Simulation summary

At the DFT-PBEsol level, SrGa2 (strontium digallide) (space group P6/mmm, hexagonal) shows a volume of 25 Å³/atom.

According to DFT-PBE, t-tellurium has a volume of 35 Å³/atom. In the lab, it shows a volume of 33.77 Å³/atom (diffraction).